Simulation summary

crystal & space group & system & observed & method & average volume per atom [Å³ per atom] \\
\hline
MgZn2S3 & P3m1, #156 & +0.5% isotropic strain within the (0001) plane & - & optPBE-vdW & 21.4 \\
CdHgS2 & P3m1 & - & - & r²SCAN & 25.7 \\
V4InC2As & P-6m2, #187 & - & - & r2SCAN-L & 12.7 \\
Hg2SeS & P-4m2, #115 & - & - & PBEsol & 27.2 \\
MgAu4Sn & F-43m, #216 & - & - & MACE-MPA-0 (machine-learned potential) & 20.7 \\
Mg2Y2Cu2As3P & Cm, #8 & - & - & r2SCAN+D3(BJ) & 19.7 \\
HfSn2Te6 & P-3m1, #164 & - & - & BEEF-vdW & 34.4 \\
BeZnTeS & Pm & - & - & r2SCAN+SOC & 21.0 \\
wurtzite boron phosphide & P6_3mc, #186 & - & BP (F-43m): volume 11.77 Å³/atom (diffraction) & LDA & 11.3 \\
MoZnAl2 & I-4m2 & - & - & r²SCAN & 14.5 \\
B7N6Sb & R3m, #160 & - & - & r²SCAN & 7.7 \\
InGaO3 & Cmc2_1, #36 & -0.75% [100] uniaxial strain & unstrained InGaO3 (P63/mmc): volume 11.42 Å³/atom (diffraction) & HSE06+D3(BJ) & 12.2 \\
MnNb & Pm-3m, #221 & - & - & LDA & 13.7 \\
In4AlP4Bi & Imm2, #44 & - & - & PBEsol & 26.4 \\
Cd3HgZn2Te6 & Cm, #8 & +3% isotropic strain within the (100) plane & - & PET-MAD-S 1.6 (machine-learned potential) & 33.5 \\
Ta4Mo3 & P6/mmm, #191 & - & - & r2SCAN+rVV10 & 17.3 \\
tellurium trioxide & R-3c, #167 & +0.8% [0001] uniaxial strain & unstrained TeO3 (R-3c): volume 11.35 Å³/atom (diffraction) & PET-OMat-S (machine-learned potential) & 12.2 \\
Hg2SnGeAs4 & I-42m, #121 & - & - & r²SCAN & 27.0 \\
Cd2GaBiO6 & R3 & - & - & MACE-MPA-0 (machine-learned potential) & 12.8 \\
MnCo3Ga4 & P4/mmm, #123 & - & - & MACE-MPA-0 (machine-learned potential) & 12.4 \\
LuCuSi & P6_3mc, #186 & +1% isotropic strain within the (0001) plane & unstrained LuCuSi (P63/mmc): volume 17.33 Å³/atom (diffraction) & PBEsol & 16.8 \\
In2AlPAs2 & Cm & - & - & rev-vdW-DF2 & 25.9 \\
TaPtGe & P21/m & - & - & BEEF-vdW & 16.7 \\
barium hexafluorostannate & R-3m, #166 & - & - & PBEsol & 15.0 \\
stannite Ag2CdSnSe4 & - & +4.5% isotropic strain within the (110) plane & - & HSE06 & 29.7 \\
Ru3CoNi2 & Pmmm, #47 & - & - & optPBE-vdW & 12.5 \\
CaSn2 & P2_1/m, #11 & - & - & PBEsol & 26.6 \\
Na2Pd3Se4 & Fmmm, #69 & - & - & PBEsol & 22.1 \\
Pd2CuAl3 & P4/mmm & - & - & optB88-vdW & 14.1 \\
TiWN & P31m & - & - & PBEsol & 11.8 \\
TiTa2NbC4 & Pmm2, #25 & - & - & r²SCAN & 10.9 \\
Zn6MgS6Se & R3m, #160 & - & - & r²SCAN & 20.4 \\